DFT results

## Mo<sub>2</sub>TaN<sub>3</sub> (No. 189)
AM05 results
average volume per atom: 10 Å3/atom

## Al<sub>5</sub>Mo<sub>3</sub> (No. 123)
LDA results
average volume per atom: 15 Å3/atom

## zinc-blende GaSb (F-43m), at 4 GPa
PBEsol results
average volume per atom: 27 Å3/atom

## KAg3Cl4 (Pm-3m)
PBE+D4 results
average volume per atom: 23 Å3/atom

## rock-salt ScN (Fm-3m)
r2SCAN results
average volume per atom: 11 Å3/atom
observed: volume 11.46 Å³/atom (diffraction)

## α-quartz silica (No. 154)
rigid-ion Morse (force field) results
average volume per atom: 13 Å3/atom
observed: volume 12.58 Å³/atom (diffraction)

## AlIn<sub>2</sub>N<sub>2</sub>Sb (No. 119)
PET-MAD-S 1.6 (machine-learned potential) results
average volume per atom: 18 Å3/atom

## Al<sub>2</sub>SrSi<sub>2</sub> (No. 164)
LDA results
average volume per atom: 22 Å3/atom

## AlB2-type hafnium diboride (No. 191)
PBE results
average volume per atom: 10 Å3/atom
observed: volume 9.90 Å³/atom (diffraction)

## marcasite-type OsAs<sub>2</sub>
PBE results
average volume per atom: 17 Å3/atom
observed: volume 16.66 Å³/atom (298 K, diffraction)

## rutile-type osmium dioxide, +3% biaxial strain in the (001) plane
PBEsol results
average volume per atom: 11 Å3/atom
observed: unstrained OsO2 (P42/mnm): volume 10.75 Å³/atom (diffraction)

## bismuth oxyselenide (No. 139)
PBE+D4 results
average volume per atom: 19 Å3/atom
observed: volume 18.49 Å³/atom (diffraction)